Calculated properties

Ba5Mg (P4/mmm) was studied in r²SCAN, where its mass density equals 3.347 g cm⁻³, its mean distance to the closest neighbouring atom equals 4.097 Å, its lattice parameter a equals 4.433 Å, its cell parameter along the c axis equals 17.95 Å and its mean first-shell distance at the Ba site equals 4.433 Å. Within r²SCAN, stannite Cu2CdGeTe4 is found to have a lowest optical phonon frequency at Γ (imaginary shown as negative) of 43.92 cm-1, an average lattice thermal conductivity at 300 K of 5.433 W/m-K, a lattice thermal conductivity perpendicular to the c axis at 300 K of 5.756 W/m-K, a κ_ph ∥ c at 300 K of 4.786 W/m-K and an average lattice thermal conductivity of the isotopically pure crystal at 300 K of 5.524 W/m-K. Within GGA-PBEsol, Sr2NbSnO6 (I4/m) is found to have a lowest optical phonon frequency at Γ (imaginary shown as negative) of -105.6 cm-1. Within HSE06, GaScIn2N4 (C2/m) is found to have a theoretical lowest direct band-gap energy E_dir of 2.429 eV. Within GGA-PBEsol, LiAlS2O8 (C2/m) is found to have a harmonic average of the effective mass of holes over crystal directions of 1.982 m₀, a Voigt–Reuss–Hill shear modulus of 32.71 GPa, a Hill-averaged Young's modulus of 77.21 GPa, a ν_VRH of 0.180 and a longitudinal wave speed c_L in a polycrystal of 5.451 km s⁻¹. rock-salt VC (Fm-3m) was studied in LDA, where its V/N equals 8.5 Å³ per atom. In the lab, VC (Fm-3m) shows a volume of 9.14 Å³/atom (diffraction). Cs2RbKCl3F (Pm) was studied in PBEsol+D3(BJ) (remark: doubtful), where its harmonic average of the effective mass of holes over crystal directions equals 3.402 m₀. BaPt4Mg (F-43m) was studied in PET-OMat-S (machine-learned potential), where its E_form equals -0.58 eV per atom. Within PET-OMat-S (machine-learned potential), MgZnPb2As4 (I-4) is found to have an elastic stiffness constant C44 of 26.76 GPa, a ν_VRH of 0.306, a longitudinal wave speed c_L in a polycrystal of 3.469 km s⁻¹, a polycrystalline shear wave velocity of 1.835 km s⁻¹ and a Debye characteristic temperature from elastic data of 198.8 K. Within HSE06, Zn2OS (I-42d) is found to have a highest zone-center phonon frequency of the computed cell of 472.8 cm-1. Cr3WSb8 (P422) (-1.2% biaxial strain in the (110) plane) was studied in PET-OMat-S (machine-learned potential), where its V/N equals 20.3 Å³ per atom. Within r²SCAN, LuGa3SiGe3O14 (C2/m) is found to have a mass density of 6.662 g cm⁻³, a mean distance to the closest neighbouring atom of 1.873 Å, a lattice parameter a of 11.33 Å, a cell length b of 6.645 Å, a cell parameter along the c axis of 6.766 Å and a conventional-cell β of 123.3 °.